First-principles data

Q: What does DD-r²SCANH give for Al7NP6 (space group No. 119) (in the Ga7NP6 lattice)?
A: The calculated minimum direct band gap is 2.495 eV.

Task: estimate the PET-OMat-S+D3(BJ) (machine-learned potential) result for CdLiTeI (space group No. 160).
Answer: Voigt–Reuss–Hill shear modulus 7.30 GPa, Hill-averaged Young's modulus 19.95 GPa, C11 42.76 GPa, C12 23.17 GPa, C13 16.96 GPa and C33 30.43 GPa

Q: What does PET-MAD-S 1.6+D3(BJ) (machine-learned potential) give for YLiI4 (space group No. 12)?
A: The bulk modulus K is 14 GPa.

Q: What does r²SCAN give for CdHgZn6Se8 (space group P3m1) (on the lattice of CdHgZn6S8)?
A: The mean NN distance is 2.369 Å and the average distance from the Se site to its 4 nearest neighbors is 2.393 Å.

Q: What does PBEsol give for In4AuCu (space group I422)?
A: The atomic volume is 20.4 Å^3/atom.

When unstrained V2Zn2O7 (C2/c) is measured, the static permittivity is 9.67 (polycrystal, microwave dielectric measurement).
Q: What does PBEsol give for α-V2Zn2O7 (+2.25% [010]/[100] shear strain)?
A: The total (electronic + ionic) dielectric constant is 9.9.

Task: estimate the PBEsol result for MnFe3Ni2Ge2 (space group Fmmm).
Answer: near-Fermi-level density of states (DOS, window half-width ≈ 0.4 eV) 0.699 states/eV per atom, DOS spin polarization near EF -28.36 %, Voigt–Reuss–Hill shear modulus 71.10 GPa, Hill-averaged Young's modulus 191.1 GPa, maximum zone-centre phonon frequency ω_max of the modelled cell 305.2 1/cm and largest on-site spin moment 2.623 μB

Q: What does PET-OMat-S (machine-learned potential) give for Pt3Co (space group No. 139) (remark: without LO-TO splitting)?
A: The highest-frequency Γ mode without LO–TO splitting is 186 1/cm.